{"compound": "SrLaPd2As2", "space_group": "P-3m1", "system": "(11-20) surface, 6.5 Å film", "method": "mTASK", "work function [eV]": 3.22}
{"compound": "Sr3GeO", "space_group": "Imma", "method": "MACE-MPA-0 (machine-learned potential)", "volume [Å³ per atom]": 25.8, "experimental value": "Sr3GeO (Pnma): volume = 25.73 Å³/atom (diffraction)"}